DFT results

| compound | symmetry | system | functional | remark | magnetization M [μ_B/atom] | experiment |
|---|---|---|---|---|---|---|
| HfTa₂VS₈ | P2/m | - | r²SCAN+D3(BJ) | - | 0.2 | - |
| MnAu5 | Amm2 | - | SOGGA | - | 0.0 | - |
| Fe₈Cd | I4/mmm | - | r²SCAN | - | 2.4 | - |
| Cr₂Co₃Sn₂ | R3m | (0001) in-plane biaxial strain of +2% | v2-sregTM | - | 0.7 | - |
| U₂TlSe₆ | Immm | - | PBEsol | doubtful: the k-mesh, or the interpolation on it, may be too coarse | 0.4 | - |
| NpAsTe | P4/nmm | +3% strain along [001], no Poisson relaxation | LDA | - | 1.2 | - |
| FeCo₂Ga₄ | I4/mmm | (001) in-plane biaxial strain of +2.4% | PBEsol | - | 0.0 | - |
| Th3P4-type U₃Sb₄ | - | (111) in-plane biaxial strain of +1.6% | r²SCAN | - | 0.9 | unstrained U3Sb4 (Th3P4 type, I-43d): saturation moment per atom 0.686 μB |
| Fe₅CoNi | Cm | (100) in-plane biaxial strain of -1.5% | GAM | - | 2.4 | - |
| ordered Hf₀.₇₅Ti₀.₂₅Fe₂ | R3m | (101̄0) in-plane biaxial strain of +0.75% | r²SCAN | doubtful | 1.2 | - |
| MnFe₂Al | F4̄3m | - | SCAN | not the ground state | 2.0 | MnFe2Al (Fm-3m): saturation moment per atom 0.295 μB (spontaneous magnetisation) |
| Fe₂Co₇Pt₃ | Cm | (001) in-plane biaxial strain of -1% | HSE12s | - | 1.8 | - |
| PuCoC₂ | Amm2 | (001) in-plane biaxial strain of +2.25% | PBEsol+SOC | - | 1.1 | - |
| Fe3PdTe8 | C2/m | - | PBEsol | - | 0.2 | - |
| NaTbSe2 | R-3m | -1.5% biaxial strain in the (11-20) plane | PBEsol | - | 1.5 | - |
| Mn₂FeCoC₄ | I4̄ | under uniaxial strain of -2.4% in the [001] direction | SOGGA | - | 0.1 | - |
| CdMnSe₂ | Cm | (001) in-plane biaxial strain of +1.6% | r²SCAN | - | 0.0 | - |
| UAs | P63/mmc | started as NiAs type | PBEsol | - | 1.3 | - |
| V6IrCo | I4/mmm | - | LDA | - | 0.0 | - |
| B2 NiMn | Pm-3m | +2% uniaxial strain along [001] | PBEsol | - | 2.1 | - |
| LiSc₂RuO₆ | C2/m | - | HSE06 | - | 0.3 | - |
| FeNi₅Pd | Imm2 | - | BLYP | - | 0.9 | - |
| CaMnAlIn2 | P4/mmm | on the lattice of BaMnAlIn2 | r²SCAN | doubtful | 0.4 | - |
| TiRhCoIn | I4̄m2 | - | OFR2 | - | 0.0 | - |
| KPrS₂ | R3̄m | (0001) in-plane biaxial strain of +1.6% | HSE06 | - | 0.5 | - |
| MnPd₄CuGa₂ | P4/mmm | at 1.5 GPa | r²SCAN | - | 0.0 | - |
| PdNi₂Cd | P4/mmm | - | PBEsol+SOC | - | 0.2 | - |
| MnFe3Co2Ni4 | Pmm2 | - | r²SCAN | - | 1.9 | - |
| Mn2FePtNi8 | Cm | +1.6% biaxial strain in the (100) plane, other dimensions held | HSE06 | - | 1.4 | - |
| MgTiFe₄ | F4̄3m | +1% strain along [111], no Poisson relaxation | LDA | - | 0.8 | - |
| Sc₄RuCo | P4/mmm | (001) in-plane biaxial strain of +0.5% | PBEsol | - | 0.1 | - |
| NbFeIrNi | Pmmm | -4.5% biaxial strain in the (001) plane | SCAN+rVV10 | - | 0.4 | - |